r2SCAN run on UAu2 (Cmmm) finished: D(E) averaged from about 0.4 eV below to about 0.4 eV above EF = 0.880 states/eV per atom, maximum spin magnetic moment on a single atom = 2.609 Bohr magnetons; vs measured: UAu2 (P6/mmm): ordered moment 1 μB (for U, 2 K, magnetometry and neutron diffraction)
MACE-MPA-0 (machine-learned potential) run on Ti3CrC4 (Cmmm) finished: G_Hill = 192.4 GPa, Young's modulus E in the Hill approximation = 467.1 GPa, VRH Poisson's ratio = 0.213, polycrystalline P-wave velocity = 9.998 km/s, polycrystalline transverse sound velocity = 6.035 km/s, Debye temperature (elastic) = 935.6 K
HSE06 run on Ca2MgO2I2 (C2/m) finished: onset of the high-absorption region (α ≥ 10/μm) = 5.237 eV, optical reflectivity at a wavelength of 589 nm = 11.52 %, index of refraction n for 589 nm light = 2.027, absorption index k at 589 nm = 0.000, index of refraction n for 193 nm light = 2.881, absorption index k at 193 nm = 1.107
PET-OMat-S (machine-learned potential) run on TaWCo3Ni3 (Amm2) finished: G_Hill = 111.1 GPa, Young's modulus E in the Hill approximation = 288.7 GPa, VRH Poisson's ratio = 0.299, polycrystalline P-wave velocity = 5.564 km/s, polycrystalline transverse sound velocity = 2.977 km/s, Debye temperature (elastic) = 433.8 K
LDA+U run on PuCl3 (plutonium(III) chloride) (P63/m) finished: net magnetic moment μ = 1.25 Bohr magnetons per atom
LDA run on ordered Si0.3Ge0.7 (I-4m2) finished: orientationally averaged effective hole mass (harmonic average) = 0.093 m_e
HSE06 run on MgZrRuRh (P-42m) finished: D(E) averaged from about 0.4 eV below to about 0.4 eV above EF = 0.384 states/eV per atom
Stillinger-Weber (force field) run on Cd2ZnSSe2 (Cmc21), uniaxially strained by -2.4% along [100] finished: cell volume per atom = 24.7 Å3/atom
optB88-vdW run on Ba3Ag3Cd2GaGe6 (F222) finished: D(E) averaged from about 0.4 eV below to about 0.4 eV above EF = 0.289 states/eV per atom
r2SCAN run on CdCu8 (I4/mmm) finished: D(E) averaged from about 0.2 eV below to about 0.2 eV above EF = 0.290 states/eV per atom, G_Hill = 46.31 GPa, Young's modulus E in the Hill approximation = 125.5 GPa, elastic modulus C11 = 222.8 GPa, elastic modulus C12 = 80.14 GPa, elastic modulus C13 = 129.3 GPa
BEEF-vdW run on NaPbMnH6 (F-43m) finished: net magnetic moment μ = 0.22 Bohr magnetons per atom
HSE06+D3(BJ) run on C23H12F3NO6Se4 (P-1), in the C23H12F3NO6S4 lattice finished: calculated minimum direct band gap = 1.820 eV, orientationally averaged effective hole mass (harmonic average) = 2.808 m_e
PET-OMat-S (machine-learned potential) run on Nb4Ti4Ru4Al3Ga (P-43m) finished: lowest zone-center optical phonon frequency (negative if imaginary) = 99.84 cm⁻¹
HSE06 run on Y2TaN3O (Immm), at 10 GPa finished: calculated band gap = 1.10 eV
PBEsol run on Mg2Sb2O7 (C2/m) finished: mean distance between the antimony site and the 4 closest atoms = 1.908 Å
HISS run on AuSbTe (C2/c) finished: calculated minimum direct band gap = 1.089 eV